Crystal; Space group; Case; Theory; Remark; Ionization energy [eV]; experimental value
monoclinic MnO5Se2; C2/c; (001) slab, film 10.2 angstroms in thickness; r²SCAN+rVV10; -; 5.28; -
scheelite O4RbRe; -; (001) slab, film 16.2 angstroms in thickness; AM05; -; 7.32; -
MoO2; Fm-3m; (311) surface, 8.9 Å film; r²SCAN+D3(BJ)-ATM; -; 4.90; -
MoTe2; P-6m2; sheet, 2 layers; EV93; -; 4.45; MoTe2 (P63/mmc): ionisation energy 4.9 eV ((0001) face, photoemission)
LaCN2F; Cmcm; (100) surface, 7.7 Å film; GGA-PBEsol; -; 5.16; -
orthorhombic Br3KTl2; Immm; (010) slab, film 16.4 angstroms in thickness; LDA; -; 5.74; -
Ca2CuFeO3S; -; (100) film, about 8 Å thick, with Al for the outermost Fe; HSE; doubtful; 4.21; -
monoclinic CdI4Mg; P2/m; nanosheet, 2L; HSE06+D3; -; 6.97; -
orthorhombic CdSbTl; Pnma; (010) slab, film 7.4 angstroms in thickness; vdW-DF-C09; -; 4.09; -
HfSe4Te; -; nanosheet; r²SCAN+rVV10; -; 5.80; -
rhombohedral MgS4TeZn4; R3m; (11-20) slab, film 7.9 angstroms in thickness; GGA-PBEsol; -; 5.54; -
monoclinic CsF6LaRb2; C2/m; (010) slab, film 10.5 angstroms in thickness; r²SCAN; -; 7.32; -
HfS2; -; niobium-for-hafnium substitution in a sheet, 1 out of 16; HISS; doubtful; 6.74; -
B3 ClLi; -; (110) slab, film 11.5 angstroms in thickness; GGA-PBEsol; -; 7.57; -
monoclinic O2Ta; P2_1/c; (001) slab, film 5.1 angstroms in thickness; GGA-PBEsol; -; 4.71; -
inverse trirutile Cr2O6Te; -; (001) slab, film 13.7 angstroms in thickness; HSE03; -; 8.17; -
La2Ti2O7; -; (110) film, about 12 Å thick (on the ordered crystal's own axes); r²SCAN; -; 6.31; -
rhombohedral CdK2P2Rb2; R-3m; (11-20) slab, film 14.5 angstroms in thickness; SG4; -; 2.54; -
monoclinic Br4HgTi2; C2/m; (010) slab, film 3.4 angstroms in thickness; MS0; -; 3.95; -
orthorhombic CaO3Sn; Cmcm; (110) slab, film 12.0 angstroms in thickness; mBEEF; -; 6.00; CaO3Sn (Pnma): ionisation energy 8.305 eV (film, 12 nm, in situ UPS)
tetragonal AlGaSb2; I-42d; (110) slab, film 13.0 angstroms in thickness; GGA-PBEsol; -; 4.67; -
Cd4ZnS4Te; Imm2; (010) surface, 8.3 Å film; r²SCAN; -; 5.34; -
orthorhombic O2SrZn; Pna2_1; (100) slab, film 9.4 angstroms in thickness; vdW-DF-cx; -; 3.27; -
MgSnN2; Pna21; (100) surface, 11.8 Å film; HISS; -; 5.68; -
monoclinic Pb4Se3Te; P2_1/m; (100) slab, film 10.1 angstroms in thickness; BLYP; doubtful: the cells may differ in a second way, such as a distortion that only some of them made, so their differences needn't come from the stated change; 4.18; -
monoclinic Be2HgS6Zn3; C2; (100) slab, film 5.6 angstroms in thickness; HSE; -; 6.74; -
monoclinic AlGaNSb; Cc; (010) slab, film 3.7 angstroms in thickness; LDA; -; 5.39; -
ZnP2; Pna21; (100) surface, 9.2 Å film; PBEsol+D3(BJ); -; 4.98; -
SrSnS2; Cm; (010) surface, 11.7 Å film; optB86b-vdW; -; 4.05; -
orthorhombic BiGaO3; Pnma; (001) slab, film 10.8 angstroms in thickness; HSE; doubtful: the cells may differ in a second way, such as a distortion that only some of them made, so their differences needn't come from the stated change; 5.45; -
orthorhombic antiperovskite Ba3OSi; -; (001) slab, film 3.7 angstroms in thickness; SG4; -; 2.02; -
SrCa4S5; C2/m; (100) surface, 11.6 Å film; r²SCAN+D3(BJ); -; 4.68; -